Calculated properties

At the WC level, trigonal CoMgO2 (P3m1) (on the lattice of MgMnO2) shows a largest spin moment on one atom of 2.407 μB.

At the MACE-MPA-0 (machine-learned potential) level, Cu3Au-type Ir3Zr (+0.5% biaxial strain in the (001) plane) shows a lowest optical phonon at the zone centre (negative if imaginary) of 97.53 cm⁻¹.

According to PET-OMat-S (machine-learned potential), cubic CuNiPdSn (F-43m) has a lowest optical phonon at the zone centre (negative if imaginary) of 126.2 cm⁻¹.

At the DFT-PBE level, NaTl-type lithium aluminide (at 4 GPa) shows a volume of 15.0 Å³ per atom.

According to PET-OMat-S (machine-learned potential), cubic ceric oxide (+2% uniaxial strain along [110], other dimensions held) (remark: without LO-TO splitting) has a highest zone-center phonon of 414 cm⁻¹. Measurements on unstrained CeO2 (cubic fluorite, Fm-3m) find a highest zone-centre phonon of 462 cm⁻¹ (powder, Raman spectroscopy).

At the PET-MAD-S 1.6+D3(BJ) (machine-learned potential) level, trigonal HfSSe (P-3m1) (P-3m1 order with 38% unlike pairs) shows an energy relative to the P3m1 order with 25% unlike pairs of 0.658 meV/atom.

At the DFT-PBEsol level, LuInGa2O6 (R3) (on the lattice of ScInGa2O6) shows a calculated smallest direct gap of 2.923 eV.

According to DFT-PBEsol, hexagonal ErHf (P-6m2) has a magnetic moment of 1.15 μB per atom.